Calculated properties

rhombohedral GaIn2ScN4 (R-3m) | GGA-PBEsol | G_VRH 107.2 GPa | polycrystalline Young's modulus (Hill) 272.2 GPa | C11 356.3 GPa | C12 139.1 GPa | C13 99.07 GPa
Cu2BrCl (P-4m2) | r²SCAN (remark: doubtful: it includes the strain energy of another functional's geometry) | CuBr–CuCl mixing energy (F-43m endmembers as reference) 3.361 meV per atom
trigonal TiSi2C3 (P3m1) | PET-OMat-S (machine-learned potential) | C44 39.78 GPa | isotropic Poisson ratio (VRH) 0.300 | longitudinal wave velocity of the polycrystalline aggregate 9.349 km s⁻¹ | polycrystalline shear wave velocity 4.995 km s⁻¹ | Debye temperature from elastic constants 737.2 K
PbHgO2 (R-3m), on the lattice of BaHgO2 | GGA-PBEsol (remark: without LO-TO splitting) | highest optical phonon frequency at Γ 578 cm⁻¹
L10 AuPd | GGA-PBEsol | maximum zone-centre vibrational frequency of the computational cell 194.3 cm⁻¹ | alloy formation energy referenced to the Fm-3m phases of palladium and gold -78.39 meV per atom
MgCu2-type Pt2Ba | LDA (VWN) | density of electronic states g(E) within roughly 0.2 eV on either side of the Fermi level 0.567 states/eV per atom
tetragonal TaZrC2 (P4/mmm), superlattice, 1/1 stacking | GGA-PBEsol | density 10.49 g/cm³ | mean distance to the closest neighbouring atom 2.264 Å | unit-cell parameter a 3.219 Å | c 4.527 Å | avg. distance from Zr to its 6 NNs 2.272 Å | avg. distance from Ta to its 6 NNs 2.272 Å
hexagonal close-packed lutetium | r²SCAN | phonon-induced electrical resistivity parallel to the basal plane at 300 K 73.31 μΩ cm | phonon-limited electrical resistivity ρc at 300 K 31.94 μΩ cm | electron-phonon mass enhancement parameter λ 0.657 | electron mean free path at 300 K 2.289 nm; vs experiment: resistivity 76.6 μΩ cm (in the basal plane, 295 K, handbook value), resistivity 34.7 μΩ cm (along c, 295 K, handbook value), electron–phonon coupling constant 0.31